Computed values

compound; symmetry; case; theory; remark; result; measured
Al2CS; P-3m1; -; DFT (r2SCAN); -; net magnetic moment μ 0.0 μ_B/atom; -
Ge2Te3; P-31m; -; rev-vdW-DF2; -; heat of formation 0.0 eV/atom; -
CdGaSbTe; R3m; -; DFT (r2SCAN); -; electronic dielectric permittivity εel (r2SCAN meta-GGA) 12.17; -
MnNi3Ge2; P21/m; double counting: fixed, bands: r2scan, kelvin: 600; r2SCAN+DMFT at 600 K with a fixed double counting; -; magnetic-ion share of the DMFT DOS at the gap edge where that share is smaller (0 if gapless or if a wide band sets the gap) 0.00 %; -
MgMo2O4; No. 227; -; PBEsol+DMFT at 600 K, paramagnetic; -; "largest unscreened (instantaneous) local moment along one axis within DMFT 2.07 μ_B; largest screened local moment along one axis from paramagnetic DMFT 1.22 μ_B; DMFT band gap in the paramagnetic phase 0.0 eV"; -
Ti2MoIr; No. 225; -; DFT (r2SCAN); -; net magnetic moment μ 0.0 μ_B/atom; -
Nd2Ti3O8Br2; Pbcn; -; r2SCAN+rVV10; -; "D_calc 5.39 g/cc; energy above the lowest-energy combination of other phases 17 meV per atom"; -
Ca3SnSe4; P4/mmm; -; r2SCAN+rVV10; -; "D_calc 4.40 g/cc; energy above the lowest-energy combination of other phases 21 meV per atom; cohesion energy 4.46 eV/atom"; -
YGa2; P6/mmm; -; DFT (r2SCAN); -; bulk elastic modulus 82 GPa; -
CuN3 (copper(I) azide); No. 141; -; hybrid DFT (HSE06); -; computed bandgap 2.0 eV; CuN3 (I41/a): band gap = 4.17 eV
MgCdZn2Te4; I-42m; -; r2SCAN+rVV10; -; heat of formation -0.6 eV/atom; -
A-type yttrium oxide; No. 164; -; AFQMC on the volume (with the RPA's size correction); -; "B_AFQMC 147.3 GPa; AFQMC equilibrium volume 13.51 Å³ per atom; relative change in cell volume on going from DFT to auxiliary-field QMC -0.1 %"; Y2O3 (Ia-3): bulk modulus = 145 GPa, volume = 15.07 Å³/atom (298 K, diffraction)
MgZnFe4O8; No. 160; -; r2SCAN+U; -; "maximum local moment m_max 3.96 μ_B; magnetization 0.78 T; min(E_non-FM) − EFM -132 meV per magnetic atom"; Mg0.5Zn0.5Fe2O4 (alloy, Fd-3m): saturation magnetisation = 0.35 T (ceramic)
Sc2Te3 (scandium(III) telluride); No. 71; -; r2SCAN+rVV10; -; "D_calc 5.24 g/cc; cohesion energy 4.59 eV/atom"; "Sc2Te3 (Sc2Te3 type, rhombohedral, R-3m): density = 5.26 g/cm³ (298 K); Sc2Te3 (phase not stated): cohesive energy = 4.38 eV per atom (heats of formation)"
AgAl(SO4)2; No. 12; -; r2SCAN+rVV10; -; net magnetic moment μ 0.0 μ_B/atom; -
BiSbTe; P3m1; -; HSEsol; the crystal is unstable; −ΔE_rxn for O2 uptake 4.47 eV per molecule; -
Cu2Al2SeS3 (11-1) surface; No. 5; -; DFT (r2SCAN); -; surface energy 0.6 J/m2; -
Ca2PbO4 (calcium plumbate); No. 55; (011) facet; r2SCAN+rVV10; -; surface energy 1.4 J/m2; -
CaMoO4 (calcium molybdate); No. 216; -; DFT (r2SCAN); -; bulk elastic modulus 41 GPa; CaMoO4 (powellite (scheelite type), I41/a): bulk modulus = 81.5 GPa (K' fixed at 4, high-pressure X-ray diffraction)
Nb3B2 (210) surface; No. 127; -; DFT (r2SCAN); -; electron work function 4.4 eV; Nb3B2 (P4/mbm): work function = 3.3 eV (thermionic emission)
K2Ag3Pb2O6; No. 162; -; DFT (r2SCAN); -; "modulus of rigidity (G) 19 GPa; Young's modulus of elasticity 53 GPa"; -
SnSbSe; C2/m; -; hybrid DFT (HSE06); -; computed bandgap 0.6 eV; -
Sr3Ni2H9; No. 164; -; DFT (r2SCAN); -; "modulus of rigidity (G) 42 GPa; Young's modulus of elasticity 101 GPa"; -
orthorhombic lithium hexafluorovanadate(III); -; -; derived from the RPA on the spins' coupling (on r2SCAN+U's orbitals); too small to rank the orders; RPA stabilisation of the most favourable antiparallel state with respect to the ferromagnet 0.1 meV per magnetic atom; -